First-principles data

## Pt$_{2}$Au$_{2}$IrO$_{5}$ in Pmn2$_{1}$, no. 31
DFT-r2SCAN results
remark: the magnetic order is undecided
maximum on-site magnetic moment: 0.37 μB
magnetic polarization J: 0.07 T
unsigned degree of spin polarisation at E$_{F}$: 39 %
energy change from FM to the most stable non-FM ordering: -1 meV per magnetic atom

## TiSi2N4 in P21/m
DFT-r2SCAN results
net magnetic moment μ: 0.00 μ_B/atom

## Be$_{5}$SiC$_{2}$N$_{2}$ in Pmmn, no. 59
DFT-r2SCAN results
theoretical density: 2.70 g cm⁻³
energy relative to competing phases: 198 meV/atom
atomization energy per atom: 5.40 eV atom⁻¹

## CrNb$_{2}$S$_{4}$ in P-3m1, no. 164
r2SCAN+rVV10 results
net magnetic moment μ: 0.00 μ_B/atom

## Be$_{4}$SiP$_{4}$ in P-43m, no. 215
DFT-r2SCAN results
average volume per atom: 14.6 Å3/atom

## L12 Fe$_{3}$Ga, double counting: fixed, kelvin: 600
r2SCAN+DMFT at 600 K with a fixed double counting results
smaller of the magnetic-ion shares of the valence and conduction band edge states in DMFT, taken as 0 when no gap exists or a wide band sets it: 0.00 %

## La$_{2}$Ge$_{2}$VN$_{5}$ in Cc, no. 9, ISPIN = 1
DFT-r2SCAN results
heat of formation: -0.95 eV atom⁻¹

## Cr3C2 in Pnma
DFT-r2SCAN results
shear elastic modulus: 166 GPa
Young's modulus: 402 GPa
measured: shear modulus 182 GPa (polycrystal, ultrasonic interferometry), Young's modulus 370 GPa (orthorhombic)

## VSb3S6 in C2/m
r2SCAN+rVV10 results
average volume per atom: 22.9 Å3/atom

## Mg4GeSiO8 in F-43m
DFT-r2SCAN results
net magnetic moment μ: 0.00 μ_B/atom

## Mo$_{9}$Ge in P-1, no. 2
DFT-r2SCAN results
average volume per atom: 15.5 Å3/atom

## Y$_{8}$Ti$_{5}$Tc$_{3}$O$_{28}$ in R-3m, no. 166
r2SCAN+U results
shear elastic modulus: 107 GPa
Young's modulus: 273 GPa

## RbPt$_{2}$S$_{3}$ in R-3m, no. 166
HSEsol results
heat of formation: -0.85 eV atom⁻¹

## Y$_{3}$Si in Pnma, no. 62
DFT-r2SCAN results
remark: the magnetic order is undecided
net magnetic moment μ: 0.28 μ_B/atom

## CdGaAsS in R3m, no. 160
DFT-r2SCAN results
bulk modulus B$_{0}$: 66 GPa

## β-magnesium molybdate
DFT-r2SCAN results
average volume per atom: 13.4 Å3/atom
measured: volume 13.23 Å³/atom (293 K, diffraction)